{"formula": "Y2CS", "sg": "No. 160", "xc": "SCAN", "remark": "doubtful: it includes the strain energy of another functional's geometry", "enthalpy of formation [eV/atom]": -1.49}
{"formula": "Al3Ru2", "sg": "No. 139", "xc": "PBEsol", "enthalpy of formation [eV/atom]": -0.68}
{"formula": "NbTaS", "sg": "No. 11", "case": "superlattice, 2/2 stacking", "xc": "rVV10", "enthalpy of formation [eV/atom]": -0.66}
{"formula": "ordered Cs2.5K0.5As", "sg": "No. 187", "xc": "TM", "remark": "doubtful: it includes the strain energy of another functional's geometry", "enthalpy of formation [eV/atom]": -0.33}
{"formula": "AlWNbTa", "sg": "No. 99", "case": "superlattice, 1/1 stacking", "xc": "RPA@r2SCAN", "enthalpy of formation [eV/atom]": -0.13}
{"formula": "cubic perovskite BaNbO3", "sg": "Pm-3m", "xc": "HSE06", "remark": "doubtful: it includes the strain energy of another functional's geometry", "enthalpy of formation [eV/atom]": -2.97}
{"formula": "Ni2IrCoHf2Si6", "sg": "No. 160", "case": "superlattice, 1/1 stacking", "xc": "PBEsol", "enthalpy of formation [eV/atom]": -0.61}
{"formula": "RhIrV2", "sg": "No. 65", "case": "superlattice, 2/2 stacking", "xc": "MS1", "remark": "doubtful: it includes the strain energy of another functional's geometry", "enthalpy of formation [eV/atom]": -0.55}
{"formula": "SnPb2MgSe2S2", "sg": "No. 11", "case": "superlattice, 2/2 stacking", "xc": "PBEsol", "enthalpy of formation [eV/atom]": -0.69}
{"formula": "VPdPt", "sg": "Pmmm", "case": "1 + 1 superlattice", "xc": "HSE06", "enthalpy of formation [eV/atom]": -0.50}
{"formula": "ordered Ta0.5Nb0.5", "sg": "No. 166", "xc": "r2SCAN-L", "remark": "doubtful: it includes the strain energy of another functional's geometry", "enthalpy of formation [eV/atom]": 0.11}
{"formula": "Sc6SiGeS4", "sg": "Pmmm", "case": "1 + 1 superlattice", "xc": "revTPSS", "remark": "doubtful: it includes the strain energy of another functional's geometry", "enthalpy of formation [eV/atom]": -1.64}
{"formula": "aluminum diboride (AlB2)", "sg": "No. 191", "measured": "formation enthalpy = -16 kcal/mol (298 K)", "xc": "PET-MAD-S 1.6 (machine-learned potential)", "enthalpy of formation [eV/atom]": -0.04}
{"formula": "BiPdCs2Sb", "sg": "No. 12", "case": "superlattice, 2/2 stacking", "xc": "SevenNet-0+D3(BJ) (machine-learned potential)", "remark": "doubtful: it relaxed to a cell whose proportions differ from the given one's by over 8%", "enthalpy of formation [eV/atom]": -0.42}
{"formula": "Cu2SrBaSi4", "sg": "No. 12", "case": "superlattice, 2/2 stacking", "xc": "r2SCAN+D4", "enthalpy of formation [eV/atom]": -0.32}
{"formula": "Ti4InPb", "sg": "Amm2", "case": "1 + 1 superlattice", "xc": "r2SCAN", "enthalpy of formation [eV/atom]": -0.16}
{"formula": "FeRuN4", "sg": "P2/m", "case": "1 + 1 superlattice", "xc": "LDA", "enthalpy of formation [eV/atom]": -0.15}
{"formula": "Cu3YAs2", "sg": "No. 164", "xc": "HSE06", "remark": "doubtful: it includes the strain energy of another functional's geometry", "enthalpy of formation [eV/atom]": -0.65}
{"formula": "BiIn2Cd2SbSe2", "sg": "No. 6", "case": "superlattice, 1/1 stacking", "xc": "HSE06", "remark": "doubtful: it includes the strain energy of another functional's geometry", "enthalpy of formation [eV/atom]": -0.41}
{"formula": "CuInSeS", "sg": "P-4", "case": "2 + 2 superlattice", "xc": "PBEsol", "enthalpy of formation [eV/atom]": -0.46}
{"formula": "Cu2Zr8AsP", "sg": "No. 83", "case": "superlattice, 2/2 stacking", "xc": "PBEsol", "enthalpy of formation [eV/atom]": -0.59}
{"formula": "RhNiY2", "sg": "No. 51", "case": "superlattice, 1/1 stacking", "xc": "r2SCAN+rVV10", "enthalpy of formation [eV/atom]": -0.52}
{"formula": "SrCaAg2As2", "sg": "P-3m1", "xc": "HSE06", "enthalpy of formation [eV/atom]": -0.87}
{"formula": "SnCa6GeO2", "sg": "No. 51", "case": "superlattice, 2/2 stacking", "xc": "SevenNet-l3i5+D3(BJ) (machine-learned potential)", "enthalpy of formation [eV/atom]": -1.71}
{"formula": "In4AgNi", "sg": "No. 127", "case": "superlattice, 2/2 stacking", "xc": "r2SCAN", "enthalpy of formation [eV/atom]": -0.07}
{"formula": "AlNiCoSi2", "sg": "No. 13", "case": "superlattice, 2/2 stacking", "xc": "r2SCAN", "enthalpy of formation [eV/atom]": -0.48}
{"formula": "LiEuTeH", "sg": "No. 129", "xc": "PBEsol", "enthalpy of formation [eV/atom]": -1.08}
{"formula": "Ti2SiGe", "sg": "P21/c", "case": "2 + 2 superlattice", "xc": "r2SCAN", "enthalpy of formation [eV/atom]": -0.71}
{"formula": "Ba2BiSbO6", "sg": "Cm", "case": "2 + 2 superlattice", "xc": "PBEsol", "enthalpy of formation [eV/atom]": -2.12}
{"formula": "Sc4CdMgO2", "sg": "No. 166", "case": "superlattice, 1/1 stacking", "xc": "r2SCAN", "enthalpy of formation [eV/atom]": -1.65}
{"formula": "Co2FeGa", "sg": "Fm-3m", "measured": "formation enthalpy = -103 kJ/mol (give or take 0.027, at 298 K, by direct synthesis calorimetry)", "xc": "PBEsol", "enthalpy of formation [eV/atom]": -0.25}
{"formula": "Sc6AsPS4", "sg": "No. 47", "case": "superlattice, 1/1 stacking", "xc": "r2SCAN", "enthalpy of formation [eV/atom]": -1.99}